Calculated properties

Au2Cu [I4/mmm] by GGA-PBEsol → resistivity at 300 K 3 μΩ cm
Nb3C2 [P4/mbm], on the lattice of Nb3B2 by GGA-PBEsol → lowest optical phonon at the zone centre (negative if imaginary) 69.32 cm⁻¹
ordered In₀.₅Al₀.₅P [I-42d, tetragonal], under biaxial strain of -1.5% in the (001) plane by LDA (remark: without LO-TO splitting) → highest zone-center phonon frequency 457 cm⁻¹
BaPdLi₂ [R-3m, rhombohedral] by HSE → volume 26 Å³ per atom
NbTe₂Br₂ [P-1, triclinic], under biaxial strain of +4.5% in the (001) plane by HSE06+D3(BJ) → theoretical band gap 1.1 eV
LiSH [Ama2] by r²SCAN → highest zone-centre vibration of the computed cell 2680 cm⁻¹
SrY₂F₈ [C2/m, monoclinic], -1.5% strain applied along the [001] axis by r²SCAN → longest distance from Sr to its first shell of neighbours 2.828 Å, mean transverse strain 0.321 %
CaScCo₂Pb₂ [P-3m1, trigonal] by PET-OMat-S (machine-learned potential) → bulk modulus 60 GPa
ordered Sc₀.₅Al₀.₅N [P3m1, trigonal] by GW (G₀W₀@r²SCAN) → theoretical smallest direct gap 4.707 eV
Co₄PtNi [P6/mmm, hexagonal], external pressure of 6 GPa by PET-OMat-S (machine-learned potential) → lowest optical phonon at the zone centre (negative if imaginary) 85.81 cm⁻¹
BaCuSbSe₃ [P2₁/m, monoclinic] by r²SCAN (remark: doubtful) → hole mass (harmonic mean over directions) 1.406 m_e
beta-gallium(II) selenide [P6₃/mmc, hexagonal], -0.75% strain applied along the [1-100] axis by CAM-B3LYP → theoretical smallest direct gap 4.438 eV [expt.: unstrained GaSe (P63/mmc): smallest direct gap = 1.97 eV (powder, diffuse reflectance)]